First-principles data

Task: estimate the r2SCAN+D3(BJ) result for HfSn4S9Se (space group Cm).
Answer: volume 23.3 Å³/atom

Task: estimate the BEEF-vdW result for a Ta_Hf center in HfZrCTe (space group P-3m1) (1 in 8) (remark: doubtful: it includes the strain energy of another functional's geometry).
Answer: substitution energy 1.20 eV

Task: estimate the DFT-PBEsol result for ilmenite-type cobalt(II) titanate.
Answer: net magnetic moment 0.60 μB/atom

Q: What does HSE03 give for InAl5Sb6 (space group Pm)?
A: The computed widest gap near the Fermi level is 1.467 eV and the computed gap between filled and empty levels is 1.467 eV.

Task: estimate the DFT-r2SCAN result for a Va_Ir⁰ center in BaIrP (space group P2_13) (48-atom cell, from the pure elements).
Answer: formation energy 1.36 eV

Task: estimate the DFT-HSE06 result for Ga3AlP3As (space group Pmm2).
Answer: formation energy -0.54 eV/atom

Q: What does DFT-PBEsol give for α-nickel(II) sulfide (space group P6_3/mmc)?
A: The volume is 12.7 Å³/atom.
As measured, NiS (P63/mmc) has a volume of 13.71 Å³/atom (300 K, diffraction).

Q: What does PBEsol+DMFT give for Co3NiS8 (space group C2/m)?
A: The largest lasting moment of a d shell in the paramagnet is 0.120 μB, the largest instantaneous moment of a d shell is 1.351 μB and the mass enhancement of the quasiparticles is 1.141.